Formula, Space group, Case, Method, Remark, Result, measured
zirconium nitride (ZrN), "P6_3/mmc, #194", "(10-10) surface plane, 5.5-Å-thick slab", revPBE, -, density of states within about 0.2 eV of the Fermi level 0.222 states/eV per atom, -
Ga2Al2N3As, "Pm, #6", "v_Al⁰ (3-fold site), 32-atom supercell", PBEsol, -, density of states within about 0.4 eV of the Fermi level 0.155 states/eV per atom, -
RhCo, "P-6m2, #187", "(11-20) surface plane, 6.5-Å-thick slab", PBEsol, -, surface energy 2.76 J/m2, -
SnC, Pnnm, "(001) surface, 3.5 Å film", PBE, -, ionization potential 4.16 eV, -
CrSeTe, "P3m1, #156", "free-standing 2D crystal, 2L", vdW-DF-cx, -, density of states within about 0.2 eV of the Fermi level 0.522 states/eV per atom; spin polarisation near the Fermi level 64.19 %; largest spin moment on one atom 2.610 μB, -
Al2GaP2As, "P3m1, #156", "(11-20) surface plane, 5.9-Å-thick slab", SCAN, -, electron affinity 5.05 eV, -
1T-SnSe2, P-3m1, "sheet, 3 layers", LDA, -, cleavage energy 0.21 J/m2, -
potassium hexafluoroplatinate(IV) (K2PtF6), "P-3m1, #164", "(10-10) surface plane, 5.1-Å-thick slab", r²SCAN, -, ionization potential 6.03 eV, -
Sn4Se3S5, "Cm, #8", "free-standing 2D crystal, 1-layer", LDA, doubtful, electron affinity 5.48 eV, -
Ba4Ti2PtO10, Cmce, "Nb substituting for Ti, 1 in 4", PBE, -, lattice constant a 5.845 Å; lattice constant b 13.39 Å; lattice constant c 13.58 Å; mean distance from the doped site to its 5 nearest neighbours 1.998 Å; change in volume per atom 2.012 %, -
Ti2SiGe, "C2/m, #12", "v_Ge⁰, 32-atom host supercell, chemical potentials taken from the elemental phases", PBE, -, formation energy 1.96 eV, -
Cu2AlInSe4, "I-4, #82", -, PBE, -, shear modulus (Hill average) 24.62 GPa; Young's modulus (Hill average) 64.73 GPa; energy of mixing from CuInSe2 and CuAlSe2 in the I-42d structure 4.661 meV/atom; Poisson's ratio (Hill average) 0.315; longitudinal speed of sound in a polycrystal 4.222 km/s; transverse speed of sound in a polycrystal 2.196 km/s, -
Ba2Pd4BiAs3, "I4mm, #107", -, r²SCAN, -, lattice constant a 6.281 Å; lattice constant c 12.07 Å, -
HfZrCN, R3m, -, r²SCAN, -, density of states within about 0.2 eV of the Fermi level 0.233 states/eV per atom; mean Fermi velocity 8.821 10⁵ m/s, -
L12 AlCu3, "Pm-3m, #221", -, r²SCAN, -, volume 12.1 Å³/atom, -
Ge3Si5, "P3m1, #156", "Al_Ge (site 3 of 3), 1 in every 12 substituted", PBE, -, lattice constant a 3.923 Å; lattice constant c 13.04 Å; mean distance from the doped site to its 4 nearest neighbours 2.436 Å; change in volume per atom 0.314 %, -
beta-silicon nitride, "P6_3/m, #176", "S_N (site 1 of 2), 1 in every 16 substituted", revTPSS, doubtful: it includes the strain energy of another functional's geometry, substitution energy 5.60 eV, -
Ag2In3, "P-3m1, #164", "(0001) surface plane, 11.7-Å-thick slab", MACE-MPA-0 (machine-learned potential), -, surface energy 0.45 J/m2, -
MgCd4ZnTe6, "Cm, #8", -, HSE06, -, theoretical widest gap near the Fermi level 1.696 eV; theoretical gap between filled and empty levels 1.696 eV, -
Ge4H, -, "free-standing 2D crystal, outermost H replaced by Br", LAK, -, ionization potential 5.66 eV, -
Ge3Si2C, "P3m1, #156", "Ga_Si (next to 4 Ge), 1 in every 8 substituted", rVV10, doubtful: it includes the strain energy of another functional's geometry, substitution energy 0.14 eV, -
2H-silicon carbide, "P6_3mc, #186", "P_Si, -0.75% (0001) epitaxial strain, dopant fraction 1/18", rSCAN, doubtful: it includes the strain energy of another functional's geometry, substitution energy 2.72 eV, -
NaSbSSe, "R3m, #160", "Se_Na⁰, 28-atom host supercell, chemical potentials taken from the elemental phases", PET-OMat-S (machine-learned potential), -, formation energy 2.91 eV, -
HfSnSi2O8, "Fmm2, #42", -, PBEsol, doubtful: the cell and its end members may not have kept one structure, energy of mixing from HfSiO4 and SnSiO4 in the Fmmm structure -13.93 meV/atom, -
NbP, P-6m2, -, PET-OMAD-S (machine-learned potential), -, volume 15.5 Å³/atom, -
NiAl2O4, Fd-3m, -, PBEsol, -, largest spin moment on one atom 1.487 μB, -
Ru2Ni, P-3m1, "(11-20) surface, 6.6 Å film", PBEsol, -, work function 4.58 eV, -
fcc silver, -, "(111) surface plane, 7.2-Å-thick slab", PBE, -, mean distance to the nearest neighbour 2.918 Å; distance between the film's outermost nuclei 4.754 Å; shortest distance between two atoms 2.918 Å, -
Na3H6VO7, "R3, #146", "Va_Na⁰, 34-atom host supercell, chemical potentials taken from the elemental phases", PBEsol, doubtful: it includes the strain energy of another functional's geometry, formation energy 4.59 eV, -
2H-TaS2, P63/mmc, "sheet, 1 layer", rVV10, -, work function 6.05 eV, TaS2 (P63/mmc): work function 5.6 eV
Cd2HgZnS2Se2, "Aem2, #39", -, PBEsol, -, formation energy -0.51 eV/atom, -
KCaCO3F, "P-6m2, #187", "v_K⁰, 28-atom supercell", PBE, -, mean outward shift of the defect site's first shell of neighbours 0.133 Å; largest shift of a host atom 0.253 Å, -